Simulation summary

[DFT-PBE] orthorhombic TiPt3Al8 in No. 21: density of states within about 0.4 eV of the Fermi level = 0.500 states/eV per atom
[DFT-PBEsol] rhombohedral Al2O3 in No. 148, biaxial ε∥ = +1.6%, (0001) plane: volume = 9.3 Å³ per atom [expt.: unstrained Al2O3 (R-3c): volume 8.50 Å³/atom (diffraction)]
[DFT (r2SCAN)] Ta5NbN3 in Cm, +2% biaxial strain in the (001) plane, other dimensions held: mean distance to the nearest neighbour = 2.175 Å, shortest distance from N to its first shell of neighbours = 2.168 Å, longest distance from N to its first shell of neighbours = 2.208 Å
[GFN1-xTB (tight binding)] cubic SnSi7 in No. 215, biaxial ε∥ = -0.5%, (001) plane: lowest optical phonon at the zone centre (negative if imaginary) = 67.63 cm⁻¹
[PET-OMat-S (machine-learned potential)] tetragonal ReMnAl2Pb2 in No. 115: shear modulus (Hill average) = 40.57 GPa, Young's modulus (Hill average) = 102.7 GPa, elastic constant C11 = 142.2 GPa, elastic constant C12 = 48.28 GPa, elastic constant C13 = 39.65 GPa, elastic constant C33 = 120.0 GPa
[DFT-PBE] rhombohedral CuInO2 in No. 160, uniaxial [11-20] strain of -1.5%: volume = 14.2 Å³ per atom [expt.: unstrained CuInO2 (R-3m): volume 13.60 Å³/atom (diffraction)]
[DFT-PBE] monoclinic Ga4Al4NP7 in No. 8: volume = 19.5 Å³ per atom
[DFT-PBEsol] Cu10Hg2Sb4S13 in I-42m: lattice constant a = 10.29 Å, lattice constant c = 10.65 Å, density = 5.718 g/cm³, mean distance to the nearest neighbour = 2.298 Å, shortest distance from Cu to its first shell of neighbours = 2.229 Å, longest distance from Cu to its first shell of neighbours = 2.286 Å
[DFT (LDA)] BaCdBiF in P4/nmm, -1% uniaxial strain along [001] (remark: doubtful: the gap is so narrow that the bands may be crossed or inverted): theoretical smallest direct gap = 0.043 eV
[DFT (LDA)] Pb2HgH6 in I4/mmm: energy of formation = 0.25 eV per atom
[DFT-PBEsol] monoclinic ScAlN2 in No. 12, biaxial ε∥ = -0.8%, (010) plane: longest distance from N to its first shell of neighbours = 2.226 Å, strain normal to the (010) plane = 0.350 %
[DFT-PBEsol] tetragonal ScSi2NbO8 in No. 119, biaxial ε∥ = +3.6%, (001) plane: theoretical band gap = 2.74 eV
[PET-OMat-S (machine-learned potential)] tetragonal NiCu2Al3 in No. 123: volume = 12.8 Å³ per atom
[PBEsol+D3] Ca6GaN5 in P63/mcm: mean electron mass = 0.37 electron masses
[DFT-PBEsol] tetragonal Sr2SnTiO6 in No. 123: density = 5.752 g/cm³, mean distance to the nearest neighbour = 2.123 Å, lattice constant a = 3.989 Å, lattice constant c = 7.943 Å, mean distance from the Sr site to its 12 nearest neighbours = 2.817 Å
[PBE+D3(BJ)] trigonal Hf2ZrSe6 in No. 164, biaxial ε∥ = -0.8%, (0001) plane: energy relative to the unstrained cell = 1.456 meV/atom, mean in-plane stress, positive in tension = -1.157 GPa
[DFT-PBEsol] monoclinic PtCu2NiSi4 in No. 6 (remark: doubtful: it includes the strain energy of another functional's geometry): energy of formation = -0.30 eV per atom
[PET-OMat-S (machine-learned potential)] GeSi2 in Imma, at 1.5 GPa: volume = 21.0 Å³ per atom
[DFT-PBEsol] monoclinic Sr4RhSbO8 in No. 12, uniaxial [010] strain of +2.25%: longest distance from Sb to its first shell of neighbours = 2.046 Å, mean transverse strain = -0.445 %
[DFT-PBEsol] MnTiO3 in Imma (remark: not the ground state): density = 4.823 g/cm³, mean distance to the nearest neighbour = 1.970 Å, lattice constant a = 5.457 Å, lattice constant b = 7.435 Å, lattice constant c = 5.118 Å, mean distance from the Mn site to its 5 nearest neighbours = 2.157 Å [expt.: MnTiO3 (R-3): density 4.604 g/cm³ (X-ray density)]
[DFT-PBE] AuInNCl in R3m (remark: doubtful): density of states within about 0.2 eV of the Fermi level = 0.125 states/eV per atom
[HSE06@PBE] orthorhombic Ga3PAsSb in No. 44, uniaxial [001] strain of +1.2%: theoretical smallest direct gap = 0.953 eV
[PET-MAD-S 1.6 (machine-learned potential)] rhombohedral Li4AuF5 in No. 166 (remark: without LO-TO splitting): top optical phonon = 593 cm⁻¹
[HSE06@PBE] Bi3SbTe6, freestanding sheet: theoretical band gap = 1.25 eV